Calculated properties

We ran PBEsol on BaSrTi$_{2}$O$_{6}$ [P4/mmm] (ε$_{biax}$ = -1.5% in the (001) plane) and found that its out-of-plane strain ε$_{⊥}$ for the (001) orientation is 1.010 %.
When CuAu-type MgIn (ε$_{biax}$ = +2% in the (110) plane) is calculated with PET-OMat-S (machine-learned potential) (remark: doubtful: it relaxed to a cell whose proportions differ from the given one's by over 8%; without LO-TO splitting), the highest Γ-point phonon frequency is 180 1/cm.
Measurements on unstrained Bi0.5Na0.5TiO3 (alloy, perovskite, rhombohedral, R3c) find a static permittivity of 705 (ceramic, 298 K, at 100 kHz, 95% dense, LCR meter). When NaBiTi$_{2}$O$_{6}$ [R3] (+1.6% strain along [0001], no Poisson relaxation) is calculated with PBEsol, the static dielectric constant ε$_{0}$ is 70.4.
When Li4CuF5 [I4/mmm] is calculated with SevenNet-l3i5 (machine-learned potential), the volume per atom is 9.6 Å^3/atom.
When CdHgZnTe3 [Imm2] is calculated with revTPSS (remark: doubtful: it includes the strain energy of another functional's geometry), the enthalpy of formation is -0.24 eV per atom.
We ran PBE+D3(BJ) on W$_{2}$TiVS$_{8}$ [Pmm2] and found that its enthalpy of formation is -1.00 eV per atom.
Experimentally, GeO2 (P42/mnm) has a band gap of 4.6 eV (rutile, single crystal, spectroscopic ellipsometry). We ran GW (G₀W₀@PBE) on rutile GeO$_{2}$ and found that its calculated lowest direct band-gap energy E$_{dir}$ is 3.289 eV.
We ran PBEsol on AgCuRu2 [Pmmm] and found that its enthalpy of formation is 0.54 eV per atom.